First-principles data

Au7Pt2 (P-31m) by EAM (force field) => bulk modulus K 168 GPa
Nb2WSi3C6 (P3m1), -2% uniaxial strain along [1-100] by PBEsol => average volume per atom 11.8 Å³ per atom
ZnV2O4 (I4_1/amd, No. 141), at 6 GPa by PBEsol => average volume per atom 10.0 Å³ per atom [experiment: ZnV2O4 (Fd-3m) at ambient pressure: volume 10.62 Å³/atom (diffraction)]
Ca2NiN2 (C2/m, No. 12) by HSE06 => E_form -0.55 eV per atom
TaMoAuAl5 (Pmm2, No. 25), +0.5% biaxial strain in the (100) plane by r2SCAN+SOC => DOS near E_F (about ±0.2 eV) 0.277 states/eV per atom
URh2Ge2 (I4/mmm, No. 139), +2.4% uniaxial strain along [100], other dimensions held by LDA => magnetic moment per atom 0.00 μB per atom
ordered SrZnGe0.5Sn0.5 (P-6m2, No. 187) by LDA+U => theoretical VBM–CBM gap 0.00 eV
Ti3GeN2 (P63/mmc) by HSE06 => DOS near E_F (about ±0.4 eV) 0.315 states/eV per atom
LaCu2BiO2Se2 (P4mm, No. 99) by PBEsol => E_form -1.36 eV per atom
PbCdSnS3 (P3m1) by LDA (remark: doubtful: it includes the strain energy of another functional's geometry) => E_form -0.56 eV per atom
theta-Ni2Si (P6_3/mmc, No. 194) by PBEsol => DOS near E_F (about ±0.2 eV) 0.552 states/eV per atom
In2BiS4 (Imma, No. 74), +4.5% uniaxial strain along [010] by MS-PBEl (remark: doubtful: the average over energy may be far from the value at the Fermi level itself, and can even change the other way) => DOS near E_F (about ±0.4 eV) 0.252 states/eV per atom
CuIn6Sb2 (P-62m, No. 189), P-62m order with 42% unlike pairs by PET-OMAD-S (machine-learned potential) => E_form 0.08 eV per atom
Sn8Ge3Pb5 (Pm) by PBEsol => E_form 0.15 eV per atom
CsHgScCl6 (P312, No. 149) by SCAN => E_form -1.85 eV per atom
Ti2Ta3Hf3 (Immm, No. 71) by SevenNet-0 (machine-learned potential) => E_form 0.07 eV per atom